Li2SrSnS4 (I-42m): theory against experiment

Density
- calculated, PBEsol: 3.34 g/cm³
- calculated, r2SCAN+rVV10: 3.28 g/cm³
- calculated, r2SCAN: 3.23 g/cm³
- lab: 3.296 g/cm³ (tetragonal, calculated from X-ray cell)

Volume
- calculated, r2SCAN: 22.41 Å³/atom
- calculated, the RPA on the volume (on PBEsol's orbitals): 21.9 Å³/atom
- calculated, CHGNet 0.3.0 (machine-learned potential): 22.59 Å³/atom
- calculated, optB88-vdW: 22.51 Å³/atom
- calculated, r2SCAN+rVV10: 22.03 Å³/atom
- calculated, PBE: 22.76 Å³/atom
- calculated, PET-OMat-S (machine-learned potential): 22.75 Å³/atom
- calculated, PBE+D3(BJ): 21.88 Å³/atom
- calculated, PBEsol: 21.63 Å³/atom
- lab: 21.94 Å³/atom (296 K, diffraction)

Lattice constant c
- calculated, PBEsol: 7.829 Å
- lab: 7.918 Å (tetragonal)